Simulation summary

formula; space group; system; method; bulk elastic modulus [GPa]; experiment
ordered Sn0.5Si3.5Ge3C; R3m, No. 160; -; PET-OMat-S (machine-learned potential); 80; -
zinc aluminum telluride; P-42m, No. 111; -; HSE06 hybrid DFT; 36; -
FeLi4As2; Immm, No. 71; -; DFT-LDA; 15; -
delafossite copper scandium oxide; R-3m, No. 166; -; SevenNet-l3i5 (machine-learned potential); 130; -
Ir3Ni2; R-3m; -; PET-OMat-S (machine-learned potential); 272; -
AlNiLa; C2/m, No. 12; -; r2SCAN meta-GGA; 68; -
BaAl2HfO6; P4/mmm; -; SevenNet-0 (machine-learned potential); 205; -
SnGe7SeTe7; Cm; -; PET-OMat-S (machine-learned potential); 30; -
IrHf2Si2; C2/m, No. 12; -; MACE-MPA-0 (machine-learned potential); 171; -
ordered In0.5Ga0.5P0.5Sb0.5; P222_1, No. 17; -; optPBE-vdW; 48; -
V3Ta5; P4/mmm, No. 123; -; PET-OMAD-S (machine-learned potential); 172; -
Sr2SiCN4; C2/m, No. 12; -; GGA-PBEsol; 43; -
Mg3Lu4Al; P4/mmm; -; HSE06 hybrid DFT; 51; -
Co3Al3Ti2; R-3m, No. 166; at the lattice parameters of Ti2Al3Pt3; PET-OMat-S (machine-learned potential); 61; -
CdAg2GeS3Te; Cm, No. 8; -; MACE-MPA-0 (machine-learned potential); 42; -
Al2CoTeO8; Cmmm, No. 65; -; SevenNet-l3i5 (machine-learned potential); 171; -
ScCuOSe; R-3m; -; SevenNet-0 (machine-learned potential); 112; -
La4Sn2O; I4/mmm; -; MACE-MPA-0 (machine-learned potential); 52; -
BiCu2In2Sb; P-4m2, No. 115; -; DFT-LDA; 79; -
TaZr4C5; I4/m, No. 87; -; PET-OMat-S (machine-learned potential); 237; -
SrPbMgH6; P3m1; -; GGA-PBEsol; 38; -
AgCa2; I4/mmm, No. 139; -; PET-OMAD-S (machine-learned potential); 28; -
IrFeCaGe2; F222, No. 22; F222-type ordering; PET-OMat-S (machine-learned potential); 104; -
calcium orthostannate; I4/mmm, No. 139; at 16 GPa; rigid-ion Morse (force field); 203; Ca2SnO4 (orthorhombic Pb2PtO4-type, Pbam): bulk modulus 125 GPa (300 K, high-pressure synchrotron powder XRD)
Ti6Ge2Pt; P-62m, No. 189; at the lattice parameters of Ti6Ge2Si; GGA-PBEsol; 162; -
Ge9C; I-4, No. 82; -; GFN1-xTB (tight binding); 80; -
YAgTe2; P-3m1; -; PET-OMat-S+D3(BJ) (machine-learned potential); 56; -
C5H5NSe3; P-1, No. 2; -; PET-OMat-S+D3(BJ) (machine-learned potential); 13; -
Sc4Li3Zn; P4/mmm; -; GGA-PBEsol; 44; -
RuPd8; I4/mmm; -; r2SCAN meta-GGA; 185; -
B7As3Bi4; R3m, No. 160; -; PET-OMAD-S (machine-learned potential); 97; -
Na3P; Pm-3m; -; MACE-MPA-0 (machine-learned potential); 14; Na3P (hexagonal Na3As-type, P63/mmc): bulk modulus 26.5 GPa (powder, 300 K, XRD pressure-volume data)